DFT results

Task: estimate the HSE06 result for NaLuMg6S8 (space group R-3m).
Answer: net moment 0.00 μB/atom

Task: estimate the r²SCAN result for FeNi2 (space group I41/amd, No. 141).
Answer: net moment 1.48 μB/atom
In the lab, FeNi2 (alloy, Fm-3m) shows a saturation moment per atom of 1.444 μB (2 K, SQUID).

Task: estimate the r²SCAN result for Lu2ZnO4 (space group Fd-3m, No. 227).
Answer: net moment 0.00 μB/atom

Q: What does r2SCAN+rVV10 give for Ca3Hg2Se3 (space group P4/mmm)?
A: The net moment is 0.00 μB/atom.

Q: What does r2SCAN+U give for Ni4VO4(PO4)F2 (space group P21/c, No. 14) (remark: the magnetic order is undecided)?
A: The net moment is 0.12 μB/atom.

Task: estimate the r2SCAN+rVV10 result for AgInGeSe4 (space group I-4, No. 82).
Answer: net moment 0.00 μB/atom

Task: estimate the r2SCAN+U result for TlCuO (space group C2/m).
Answer: net moment 0.00 μB/atom

Task: estimate the r²SCAN result for NaMgCl3 (space group Pnma, No. 62).
Answer: net moment 0.00 μB/atom

Q: What does r2SCAN+rVV10 give for scheelite-type yttrium vanadate?
A: The net moment is 0.00 μB/atom.

Task: estimate the r²SCAN result for Li4C4Bi (space group P3m1).
Answer: net moment 0.00 μB/atom

Task: estimate the r2SCAN+rVV10 result for LaIr4Sn3Sb9 (space group R3, No. 146).
Answer: net moment 0.00 μB/atom

Task: estimate the r²SCAN result for ErZr2TaRu4 (space group P4/mmm, No. 123) (remark: 4f moments left out).
Answer: net moment 0.00 μB/atom

Q: What does r2SCAN+U give for Mg17CoO18 (space group P-3m1) (remark: the magnetic order is undecided)?
A: The net moment is 0.08 μB/atom.

Task: estimate the r²SCAN result for barium aluminum tantalate (space group Fm-3m, No. 225).
Answer: net moment 0.00 μB/atom

Q: What does r2SCAN+U give for La3NdNi2Ti2O12 (space group P-1, No. 2) (remark: 4f moments left out)?
A: The net moment is 0.00 μB/atom.

Task: estimate the r²SCAN result for LiFePtO4 (space group Imma, No. 74).
Answer: net moment 0.00 μB/atom

Task: estimate the r2SCAN+rVV10 result for Ti3RuRh2SiP2 (space group Amm2, No. 38).
Answer: net moment 0.00 μB/atom

Q: What does r²SCAN give for YZr4C4O (space group I4/m)?
A: The net moment is 0.00 μB/atom.

Q: What does GGA-PBEsol give for Li2Cu5S5 (space group C2, No. 5)?
A: The net moment is 0.00 μB/atom.

Q: What does r2SCAN+rVV10 give for V2WO8 (space group Cm)?
A: The net moment is 0.00 μB/atom.

Q: What does r²SCAN give for MgZrAlB6 (space group Pbam, No. 55)?
A: The net moment is 0.00 μB/atom.

Q: What does r2SCAN+rVV10 give for BiInSe2 (space group P4/mmm, No. 123)?
A: The net moment is 0.00 μB/atom.

Task: estimate the r2SCAN+rVV10 result for AgZn2GaTe4 (space group I-42m, No. 121).
Answer: net moment 0.00 μB/atom

Task: estimate the revTPSS result for Ti2FeRu (space group Fm-3m, No. 225).
Answer: net moment 0.00 μB/atom

Q: What does r2SCAN+rVV10 give for NiPtS2Br2 (space group R-3m, No. 166) (remark: the magnetic order is undecided)?
A: The net moment is 0.33 μB/atom.

Task: estimate the r²SCAN result for RbCuTe2Se2 (space group P212121, No. 19).
Answer: net moment 0.00 μB/atom

Q: What does r2SCAN+rVV10 give for Ba4Al4Ge3Si (space group P-6m2)?
A: The net moment is 0.00 μB/atom.

Q: What does r2SCAN+rVV10 give for LiGa2AlTe3 (space group P2/c, No. 13)?
A: The net moment is 0.00 μB/atom.

Task: estimate the r2SCAN+rVV10 result for GeSiN2 (space group P3m1, No. 156).
Answer: net moment 0.00 μB/atom

Task: estimate the r²SCAN result for thallium indium sulfide (space group I4cm, No. 108).
Answer: net moment 0.00 μB/atom

Q: What does r²SCAN give for Zn(NH2)F (space group I4mm, No. 107)?
A: The net moment is 0.00 μB/atom.

Task: estimate the r²SCAN result for CaY2Bi2HfO4 (space group Amm2).
Answer: net moment 0.00 μB/atom